{"compound": "Hf3TiN4", "space_group": "R-3m", "method": "LDA", "E_f [eV/atom]": -2.40}
{"compound": "Zn2SeTe", "space_group": "R3m", "system": "-2.4% biaxial strain in the (0001) plane", "method": "Stillinger-Weber (force field)", "volume per atom [Å3/atom]": 24.9}
{"compound": "Ni2CoPtAl4", "space_group": "P4/mmm, no. 123", "method": "r²SCAN+rVV10", "calculated band-gap energy [eV]": 0.00}
{"compound": "Pb2HgSn2Te5", "space_group": "P4mm", "system": "+1% biaxial strain in the (001) plane", "method": "PBEsol", "remark": "doubtful: the k-mesh, or the interpolation on it, may be too coarse", "near-Fermi-level density of states (DOS, window half-width ≈ 0.2 eV) [states/eV per atom]": 0.321, "E_strained − E_unstrained [meV per atom]": 2.142, "average in-plane normal stress (+ tensile, − compressive) [GPa]": 1.103}
{"compound": "ordered InCl0.5Br0.5", "space_group": "P4/mmm, no. 123", "method": "WC", "remark": "without LO-TO splitting", "maximum zone-center phonon frequency (no LO-TO splitting) [cm-1]": 140}
{"compound": "LiP2VSe6", "space_group": "C2", "method": "rSCAN", "remark": "doubtful: it includes the strain energy of another functional's geometry", "E_f [eV/atom]": -0.58}
{"compound": "Ru2Si", "space_group": "Pnma", "system": "on the lattice of Ni2Si", "method": "PBEsol", "calculated band-gap energy [eV]": 0.00}
{"compound": "SnPtS2Se2", "space_group": "P2/m, no. 10", "method": "LDA+SOC", "volume per atom [Å3/atom]": 20.9}
{"compound": "Li6In5Ga", "space_group": "P3m1, no. 156", "method": "r²SCAN+D3(BJ)", "near-Fermi-level density of states (DOS, window half-width ≈ 0.4 eV) [states/eV per atom]": 0.145}
{"compound": "IrCuAl", "space_group": "Pmmm, no. 47", "method": "MACE-MPA-0 (machine-learned potential)", "minimum optical phonon frequency ω_min at the Γ point (imaginary modes negative) [cm-1]": -108.7}
{"compound": "CuAu-I Ga0.5Al0.5As", "method": "GFN1-xTB (tight binding)", "minimum optical phonon frequency ω_min at the Γ point (imaginary modes negative) [cm-1]": 56.59}
{"compound": "ordered TiSi0.5Ge0.5", "space_group": "P-6m2, no. 187", "system": "-2.4% biaxial strain in the (0001) plane", "method": "optB88-vdW", "minimum optical phonon frequency ω_min at the Γ point (imaginary modes negative) [cm-1]": 167.8}
{"compound": "MgO", "space_group": "P42/mnm", "method": "PET-OMat-S (machine-learned potential)", "minimum optical phonon frequency ω_min at the Γ point (imaginary modes negative) [cm-1]": 101.3}
{"compound": "ordered CrSe0.5Te0.5", "space_group": "P-3m1, no. 164", "method": "PBEsol", "near-Fermi-level density of states (DOS, window half-width ≈ 0.2 eV) [states/eV per atom]": 0.562, "spin polarization near EF [%]": 48.92, "largest atomic spin magnetic moment [Bohr magnetons]": 3.605}
{"compound": "WO3", "space_group": "Cmcm, no. 63", "system": "+2.4% biaxial strain in the (010) plane, other dimensions held", "method": "vdW-DF-cx", "remark": "doubtful", "hole effective mass mh* harmonically averaged over directions [m₀]": 1.681}
{"compound": "CdZnSSe", "space_group": "P3m1", "method": "LDA", "volume per atom [Å3/atom]": 22.9}
{"compound": "Co3NiGe2", "space_group": "Pm, no. 6", "method": "MACE-MPA-0 (machine-learned potential)", "minimum optical phonon frequency ω_min at the Γ point (imaginary modes negative) [cm-1]": 96.45}
{"compound": "CoNi3Si8", "space_group": "Cmmm, no. 65", "method": "PBEsol", "remark": "doubtful: it includes the strain energy of another functional's geometry", "E_f [eV/atom]": -0.50}
{"compound": "MgPb3O4", "space_group": "I4mm, no. 107", "system": "+0.75% biaxial strain in the (001) plane", "method": "LDA", "remark": "doubtful", "hole effective mass mh* harmonically averaged over directions [m₀]": 2.437}
{"compound": "Cs2ZnSeSO6", "space_group": "R-3m", "system": "+0.5% biaxial strain in the (0001) plane", "method": "PBEsol", "conduction-band effective mass [m₀]": 0.55}
{"compound": "ordered Sc0.5Al0.5N", "space_group": "R-3m, no. 166", "method": "r²SCAN", "E_f [eV/atom]": -1.73}
{"compound": "MoPt", "space_group": "P-3m1, no. 164", "method": "r²SCAN", "E_f [eV/atom]": 0.09}
{"compound": "AuAlTeSe", "space_group": "P4/nmm, no. 129", "method": "PBEsol", "theoretical density [g/cm3]": 7.960, "average nearest-neighbor distance [Å]": 2.603, "unit-cell parameter a [Å]": 3.788, "average Te-site bond length (3 nearest neighbors) [Å]": 2.808}
{"compound": "Hg2SO4", "space_group": "P2/c, no. 13", "system": "-3% biaxial strain in the (001) plane", "method": "PET-OMat-S+D3(BJ) (machine-learned potential)", "volume per atom [Å3/atom]": 17.1, "measured": "unstrained Hg2SO4 (P2/c): volume 16.59 Å³/atom (295 K, diffraction)"}